{"formula": "PbO", "case": "isolated sheet", "xc": "PBE", "CBM depth below vacuum [eV]": 2.0}
{"formula": "Pd2ScHg", "sg": "Fm-3m", "case": "on the lattice of Pd2AuHg", "xc": "r2SCAN", "calculated energy gap [eV]": 0.0}
{"formula": "cubic Co₃NiSi₈", "sg": "Pm3̄m", "xc": "LDA", "DOS within ~0.4 eV of EF [states/eV per atom]": 0.284}
{"formula": "Ni", "sg": "Fm-3m", "case": "+0.8% uniaxial strain along [001]", "xc": "EAM (force field)", "atomic volume [Å^3/atom]": 11, "measured": "unstrained Ni (Fm-3m): volume 10.94 Å³/atom (diffraction)"}